Computed values

Crystal  Symmetry  System  Functional  Remark  Result  measured
CsTaWN<sub>4</sub>  P-3  -  r2SCAN+rVV10  -  modulus of elasticity in shear 22 GPa; Young's modulus (Y) 56 GPa  -
GdSn<sub>2</sub>TaV<sub>8</sub>O<sub>28</sub>  P-1  -  r2SCANh  -  cell volume per atom 16.6 Å3/atom  -
Sc2ZrO5  Cmcm  -  hybrid DFT (HSE06)  -  cell volume per atom 13.4 Å3/atom  -
CoNi3Pt2  Pm  -  DFT (r2SCAN)  -  maximum local magnetic moment 2.08 Bohr magnetons; spontaneous magnetization 0.79 T; magnitude of the spin polarisation P at the Fermi energy 62 %; FM stabilisation energy against the most favourable competing order 26 meV per magnetic atom  -
Sc4Hf3ZrFe16  R3m  -  DFT (r2SCAN)  -  mean E<sub>vac</sub> for a set of vacancies 3.20 eV  -
AgCu<sub>9</sub>Be<sub>5</sub>Si<sub>5</sub>Te<sub>20</sub>  I-4  (3 1 0) facet  r2SCAN+rVV10  may be polar  E<sub>surf</sub> 0.58 J/m^2  -
MgNi<sub>5</sub>Ge<sub>3</sub>  P6<sub>3</sub>/mcm  -  DFT (r2SCAN)  -  net magnetization 0.00 Bohr magnetons per atom  -
MgNiGe<sub>2</sub>O<sub>6</sub>  C2/c  -  DFT (r2SCAN)  -  calculated E<sub>gap</sub> 2.42 eV  -
ScBO3  C2/c  -  DFT (r2SCAN)  -  compression modulus 197 GPa  ScBO3 (R-3c): bulk modulus 166 GPa (synchrotron powder XRD in a diamond anvil cell at room temperature)
CeTe<sub>2</sub>I<sub>2</sub>  C2/m  -  r2SCAN+rVV10  the magnetic order is undecided  maximum local magnetic moment 0.68 Bohr magnetons; spontaneous magnetization 0.00 T  -
orthorhombic CaNbO<sub>3</sub>  -  -  DFT (r2SCAN)  -  calculated density 4.92 g/cm³; decomposition energy ΔE<sub>d</sub> (compound minus competing phases) 62 meV atom⁻¹; crystal binding energy relative to isolated atoms 6.47 eV/atom; density of states at the Fermi level 0.33 per eV per atom  -
Lu3Fe5O12  Ia-3d  -  r2SCAN+U  -  net magnetization 0.25 Bohr magnetons per atom  saturation moment per atom 0.254 μB (garnet)
BiAuO<sub>2</sub>  P2<sub>1</sub>/m  -  HSE06 with spin-orbit coupling  -  calculated E<sub>gap</sub> 1.59 eV  -
Hf<sub>3</sub>Te<sub>2</sub>  I4/mmm  -  optB86b-vdW  -  formation energy per atom -0.61 eV/atom  -
MoAs<sub>2</sub>Se  P-1  -  DFT (r2SCAN)  -  cell volume per atom 21.4 Å3/atom  -
Ti<sub>2</sub>TaC<sub>2</sub>N  P6<sub>3</sub>/mmc  -  DFT (r2SCAN)  -  net magnetization 0.00 Bohr magnetons per atom  -